Computed values

formula & space group & system & experiment & theory & result \\
\hline
Na3SbSe4 & P-43m & - & - & r2SCAN+rVV10 & theoretical band gap 1.22 eV \\
VOs3 & P63/mmc & - & - & GGA-PBE & bulk modulus 340 GPa \\
monoclinic CsGaCl$_{4}$ & P2$_{1}$/m & - & - & optB86b-vdW & density 3.10 g/cm³; energy above competing phases -66 meV/atom \\
tetragonal Tb$_{3}$Mg$_{11}$Ru$_{2}$ & P4/mmm & - & - & the free ion's multiplets & free f ion's effective moment at 300 K 9.7 μB \\
Lu4B2O9 & P21/m & - & - & r²SCAN & electronic permittivity by r2SCAN 3.48 \\
tetragonal Y$_{2}$CdGe$_{2}$ & P4/mbm & - & - & r²SCAN & volume 22.4 Å³/atom \\
orthorhombic Ti$_{9}$Ge & Cmcm & - & - & r²SCAN & net moment 0.00 μB/atom \\
monoclinic AsTe$_{2}$ & C2/m & - & - & r2SCAN+rVV10 & net moment 0.00 μB/atom \\
cubic Ta$_{2}$CrOs & Fm-3m & - & - & r²SCAN & bulk modulus 276 GPa \\
Hf3Co4Si4 & Immm & no spin & - & r²SCAN & shear modulus 120 GPa; Young's modulus 299 GPa \\
monoclinic Be$_{11}$C$_{4}$N$_{2}$ & C2/m & - & - & r²SCAN & bulk modulus 171 GPa \\
RbVCl3 & Pm-3m & - & - & r2SCAN+U & bulk modulus 37 GPa \\
LiAlO2 & P63mc & - & LiAlO2 (P41212): formation enthalpy -1190 kJ/mol (298 K, Kubaschewski's thermochemical tables) & r²SCAN & energy of formation -2.95 eV/atom \\
orthorhombic LaAsTe & Pnma & - & - & r2SCAN+rVV10 & energy of formation -1.52 eV/atom \\
tetragonal CsHgAsS$_{4}$ & I-4 & - & - & r2SCAN+rVV10 & mass that the first step takes up as O2 6.0 % \\
orthorhombic MnTcO$_{3}$ & Pnma & - & - & HSE & largest atomic moment 4.19 μB; magnetisation 0.00 T \\
hexagonal LiCr$_{2}$B$_{3}$ & P6$_{3}$/mmc & - & - & r²SCAN & theoretical band gap 0.00 eV \\
Ca3Y2Te6 & R-3m & - & - & r²SCAN & theoretical least direct gap 2.20 eV \\
CrB-type YSi & Cmcm & - & - & r²SCAN & shear modulus 70 GPa; Young's modulus 168 GPa \\
monoclinic PH$_{5}$F$_{4}$ & Cm & - & - & r2SCAN+D4 & theoretical band gap 7.90 eV \\
defect chalcopyrite HgIn$_{2}$Te$_{4}$ & I-4 & - & density 6.3 g/cm³ (defect chalcopyrite, structure assignment uncertain) & r2SCAN+rVV10 & density 6.35 g/cm³; energy above competing phases -23 meV/atom; cohesive energy 2.67 eV/atom \\
KLuNb2O7 & I-4m2 & - & - & HSE & theoretical least direct gap 3.70 eV; density 5.74 g/cm³ \\
K3As & P6/mmm & - & K3As (P63/mmc): volume 36.99 Å³/atom (diffraction) & HSE & volume 50.2 Å³/atom \\
hexagonal Ti$_{5}$ZnSb$_{3}$ & P6$_{3}$/mcm & - & - & GGA-PBEsol & volume 17.2 Å³/atom \\
monoclinic LiMnCrO$_{4}$ & P2/m & - & - & r2SCAN+U & volume 9.9 Å³/atom \\
rhombohedral SiHF$_{3}$ & R3m & - & - & optB86b-vdW & density 1.88 g/cm³ \\
tetragonal RbCaAs & P4/nmm & - & - & r2SCAN+rVV10 & volume 34.4 Å³/atom \\
AsSeS & P21/c & - & - & r2SCAN+D4 & density 4.10 g/cm³ \\
monoclinic Mn$_{4}$B$_{3}$ & C2/c & - & - & GGA-PBE & largest atomic moment 1.20 μB; magnetisation 0.13 T; size of the spin polarisation at Fermi level 20 % \\
orthorhombic AuGaTe$_{2}$ & Ibam & - & - & r2SCAN+rVV10 & density 7.57 g/cm³; energy above competing phases 2 meV/atom; cohesive energy 3.22 eV/atom \\
hexagonal EuCuSi & P6$_{3}$/mmc & - & - & r²SCAN & shear modulus 38 GPa; Young's modulus 97 GPa \\
hexagonal Sc$_{5}$OsSn$_{3}$ & P6$_{3}$/mcm & - & - & r²SCAN & net moment 0.00 μB/atom \\